Computed values

We ran r2SCAN on a (110)-oriented B2 RuTi surface (Pm-3m, #221) (10.9 Å thick film) and found that its E_vac − EF is 4.57 eV.
When a (11-20)-oriented CHfNZr surface (P3m1, #156) (6.4 Å thick film) is calculated with PBEsol, the E_vac − EF is 3.55 eV.
We ran PBE on the point defect V_{Nb}× in a sheet of niobium disulfide (36-atom simulation cell) and found that its E_vac − EF is 6.11 eV.
We ran PBE+D3(BJ) on a sheet of Nb3Se2S4 (P1) (1 layer) and found that its E_vac − EF is 5.81 eV.
When a (110) film of AgCuNiSn (about 9 Å thick, with Au for the outermost Sn) is calculated with r²SCAN+SOC, the E_vac − EF is 4.63 eV.
We ran r2SCAN on a (001)-oriented N3NbTi2 surface (Immm, #71) (18.2 Å thick film) and found that its E_vac − EF is 3.32 eV.
We ran r2SCAN on a slab cut parallel to the (10-10) plane of titanium monosulfide (~8 Å thick, outermost S replaced by Te) and found that its E_vac − EF is 4.02 eV.
When a (010)-oriented Ge5NbSiW2 surface (Cm, #8) (4.7 Å thick film) is calculated with PBEsol, the E_vac − EF is 4.51 eV.
We ran r2SCAN on a (10-10)-oriented C3NbTa2 surface (P-3m1, #164) (8.2 Å thick film) and found that its E_vac − EF is 4.24 eV.
When a two-dimensional (2D) nanosheet of HfSeTe (P2/m, #10) (2 monolayers) is calculated with LAK, the E_vac − EF is 4.79 eV.
We ran rev-vdW-DF2 on a slab cut parallel to the (11-20) plane of ordered Sc0.5In0.5N (thickness ≈ 8 Å, indexed as {110} in the underlying cubic cell, Sb substituted for the outermost N) and found that its E_vac − EF is 4.39 eV.
We ran PBEsol on a (010)-oriented Ag2CuSn surface (P2_1/m, #11) (4.5 Å thick film) and found that its E_vac − EF is 4.52 eV.
We ran PBE on the (010) surface of TiTa (Cmmm) (18.6 Å film) and found that its E_vac − EF is 4.52 eV.
When a (11-20)-oriented CGeSi2 surface (P3m1, #156) (3.5 Å thick film) is calculated with PBEsol, the E_vac − EF is 4.57 eV.
When a (001)-oriented rock-salt niobium monocarbide surface (Fm-3m, #225) (11.1 Å thick film) is calculated with LDA, the E_vac − EF is 4.03 eV. Experimentally, NbC (Fm-3m) has a work function of 4.02 eV (298 K).
When the (010) surface of Hf2TiCN2 (Imm2) (9.0 Å film) is calculated with PBE, the E_vac − EF is 2.76 eV.
When a (0001)-oriented Pd3Zn surface (P6_3/mmc, #194) (4.5 Å thick film) is calculated with PW91, the E_vac − EF is 4.97 eV.
We ran optB88-vdW on a sheet of TiS2 (P-3m1) (2 layers) and found that its E_vac − EF is 5.87 eV.
We ran LDA on a two-dimensional (2D) nanosheet of CdI2-type cobalt dioxide (4 monolayers) and found that its E_vac − EF is 7.94 eV.
When the (001) surface of CrB (Cmcm) (5.8 Å film) is calculated with PBEsol (remark: doubtful), the E_vac − EF is 4.71 eV. As measured, CrB (Cmcm) has a work function of 3.03 eV (298 K).
We ran r2SCAN on a (110)-oriented B2CoFe2Ni surface (Fmm2, #42) (3.6 Å thick film) and found that its E_vac − EF is 4.37 eV.
We ran PBEsol on a (10-10)-oriented N3TaW2 surface (P-62m, #189) (17.3 Å thick film) and found that its E_vac − EF is 4.61 eV.
When a (001)-oriented rock-salt titanium carbide surface (6.4 Å thick film) is calculated with vdW-DF-C09 (remark: doubtful), the E_vac − EF is 4.41 eV. Measurements on it find a work function of 3.8 eV ((001) face, experiment quoted from Oshima et al.).
We ran vdW-DF2 on the (100) face of umangite (Cu3Se2) (12.5 Å thick film) and found that its E_vac − EF is 5.60 eV.